DFT results

CdSmPd in P-62m by PBEsol => near-Fermi-level density of states (DOS, window half-width ≈ 0.2 eV) 3.697 states/eV per atom, spin polarization near the Fermi level 88.70 %, maximum atom-resolved spin moment 5.460 μ_B
LuNi2B2C in I4/mmm by PW91 (remark: doubtful: the average over energy may be far from the value at the Fermi level itself, and can even change the other way) => near-Fermi-level density of states (DOS, window half-width ≈ 0.2 eV) 0.506 states/eV per atom
Co in Fm-3m by r2SCAN => near-Fermi-level density of states (DOS, window half-width ≈ 0.2 eV) 0.649 states/eV per atom, average band velocity magnitude at EF 5.397 10⁵ m/s, spin polarization near the Fermi level -60.71 %, polycrystalline shear modulus in the Voigt-Reuss-Hill approximation 103.9 GPa, Hill Young's modulus EH 267.0 GPa, elastic stiffness constant C11 279.6 GPa [measured: Young's modulus = 199.7 GPa (β (fcc), 298 K), C11 = 225 GPa (298 K); Co (P63/mmc): shear modulus = 77.5 GPa (0 K)]
Cu6AlGa in Pmm2, at 10 GPa by LDA => near-Fermi-level density of states (DOS, window half-width ≈ 0.2 eV) 0.299 states/eV per atom
MnSn2 in I4/mcm by PBE => near-Fermi-level density of states (DOS, window half-width ≈ 0.2 eV) 0.564 states/eV per atom, spin polarization near the Fermi level -20.38 %, maximum atom-resolved spin moment 2.480 μ_B [measured: ordered moment = 2.33 μB (for Mn, neutron diffraction)]
MoNbN2 in P4/mmm by RPBE => near-Fermi-level density of states (DOS, window half-width ≈ 0.2 eV) 0.650 states/eV per atom, average band velocity magnitude at EF 5.321 10⁵ m/s
ScTe in P63/mmc, initial symmetry P63/mmc by PBE => near-Fermi-level density of states (DOS, window half-width ≈ 0.2 eV) 0.530 states/eV per atom
ordered RuCl1.5Br1.5 in Amm2, +2% [100] uniaxial strain by r²SCAN+rVV10 => near-Fermi-level density of states (DOS, window half-width ≈ 0.2 eV) 0.739 states/eV per atom